Benchmark for Pd3Ga7 (Im-3m)

Lattice constant a
- experiment: 8.76 Å (Ir3Sn7 type)
- experiment: 8.772 Å
- calculated, r2SCAN: 8.78 Å